TaNbS5 (space group Amm2, no. 38); SevenNet-l3i5 (machine-learned potential) (remark: doubtful: it relaxed to a cell whose proportions differ from the given one's by over 8%); lowest optical-branch frequency at the BZ center (negative for an imaginary mode) -128.2 1/cm
Sr2RuSnO6 (space group P4/mmm, no. 123); DFT-PBE; heat of formation -1.95 eV/atom
CuInGeS4 (space group I-4, no. 82), (001) plane strained biaxially by -2.4%; CHGNet 0.3.0 (machine-learned potential); atomic volume 22.6 A^3/atom
MoRe (space group Cmm2, no. 35), at 9 gigapascals; DFT (r2SCAN); calculated energy gap 0.00 eV; vs experiment: MoRe (phase not stated) at ambient pressure: band gap 0 eV (a metal, no gap)
MoVS4 (space group P-6m2, no. 187), (0001) plane strained biaxially by -1.6%; PBE+D3(BJ); atomic volume 16.4 A^3/atom
Hg2ZnSTe2 (space group P3m1, no. 156); MACE-MPA-0+D3(BJ) (machine-learned potential) (remark: without LO-TO splitting); highest phonon wavenumber at q = 0 (without LO–TO splitting) 243 1/cm
PbCdSSe (space group P3m1); PET-MAD-S 1.6 (machine-learned potential); atomic volume 24.9 A^3/atom
ordered Na0.75Li0.25S (space group P3m1, no. 156), (0001) plane strained biaxially by -1%; DFT-PBEsol; (0001) out-of-plane strain 0.408 %
Ta3W2Pt5 (space group P4/mmm, no. 123); MACE-MPA-0 (machine-learned potential); bulk modulus B0 292 GPa
BaPd3NiC (space group Pnma, no. 62); DFT-PBE; magnetization M 0.00 μB/atom
beta-zirconium; DFT-PBEsol; electronic DOS in a window of about ±0.2 eV centered on the Fermi energy 1.839 states/eV per atom; average band velocity magnitude at EF 3.989 10⁵ m/s
Hg4SSe2Te (space group Cm, no. 8); r2SCAN+rVV10; calculated minimum direct band gap 0.399 eV
ordered W0.5Mo0.5Te2 (space group P-6m2, no. 187), (0001) plane strained biaxially by +3%; SCAN; electron band mass 0.70 mₑ
Co3Ni5B4 (space group Amm2); PET-OMat-S (machine-learned potential); bulk modulus B0 257 GPa
hexagonal dilithium peroxide, under uniaxial strain of +1% in the [11-20] direction, other dimensions fixed; GW (G0W0@PBE); calculated minimum direct band gap 5.327 eV; vs experiment: unstrained LiO (P63/mmc): optical gap 3.0 eV (powder, 295 K, UV/Vis diffuse reflectance)
NaSnNbBiO6 (space group F-43m); DFT-PBEsol; electronic DOS in a window of about ±0.2 eV centered on the Fermi energy 0.177 states/eV per atom
Zn2Au2O5 (space group P-3m1, no. 164); SevenNet-0 (machine-learned potential) (remark: doubtful: it includes the strain energy of another functional's geometry); heat of formation -0.36 eV/atom
ordered AlP0.5Sb0.5 (space group R3m, no. 160), at 2 gigapascals; DFT (r2SCAN); lowest optical-branch frequency at the BZ center (negative for an imaginary mode) 77.02 1/cm
InAlPAs (space group Pmm2, no. 25), under uniaxial strain of +1% in the [100] direction; DFT-PBE; electron band mass 0.11 mₑ
6H-carborundum (space group P63mc, no. 186), under uniaxial strain of -1.5% in the [0001] direction; r2SCAN+D3(BJ) (remark: doubtful: the k-points may have missed a band edge, or a crossing of bands); electron band mass 0.43 mₑ; vs experiment: unstrained SiC (6H, P63mc): electron mass 0.61 m_e
InGa2AlO6 (space group R3, no. 146), (0001) plane strained biaxially by -0.75%; DFT-PBE; lattice parameter a 5.085 Å; lattice constant c 13.84 Å; density 6.064 g/cm3; average distance from each atom to its closest neighbor 1.943 Å; distance from aluminum to the closest atom in its first coordination shell 1.882 Å; largest Al–ligand distance in the first coordination shell 2.003 Å
Ga6P5As (space group P3m1, no. 156); vdW-DF-C09; atomic volume 21.1 A^3/atom
Cs2WBr3I3 (space group R3m, no. 160); SevenNet-l3i5 (machine-learned potential) (remark: without LO-TO splitting); highest phonon wavenumber at q = 0 (without LO–TO splitting) 192 1/cm
Ga8Te3Se3S2 (space group Pm, no. 6); r2SCAN+D3(BJ) (remark: doubtful: it includes the strain energy of another functional's geometry); heat of formation -0.59 eV/atom
C11b niobium disilicide; SevenNet-l3i5 (machine-learned potential); atomic volume 14.6 A^3/atom; vs experiment: NbSi2 (P6222): volume 14.60 Å³/atom (diffraction)
Al2PAs (space group F-43m); DFT (LDA); electron band mass 0.31 mₑ
TaSi5C6 (space group P3m1); MACE-MPA-0 (machine-learned potential); G_Hill 121.5 GPa; VRH-averaged elastic modulus E 305.4 GPa; C11 389.2 GPa; C12 127.6 GPa; C13 98.17 GPa; C33 458.9 GPa
ruthenium tetraoxide (space group P-43n, no. 218); r2SCAN+D3(BJ); electron band mass 2.25 mₑ
Y7AlN8 (space group Cm, no. 8); DFT (r2SCAN); mean distance d_avg of the 4 nearest atoms from the Y site 2.322 Å
PbSnBr4 (space group R-3m, no. 166); DFT (LDA); lowest optical-branch frequency at the BZ center (negative for an imaginary mode) 25.57 1/cm
In3GaN4 (space group Pm), +1.5% biaxial strain in the (001) plane, other dimensions held; DFT-PBE; calculated energy gap 0.00 eV
RbCuFeF5 (space group Imma, no. 74); PBE+U; lattice parameter a 6.410 Å; unit-cell parameter b 7.482 Å; lattice constant c 10.62 Å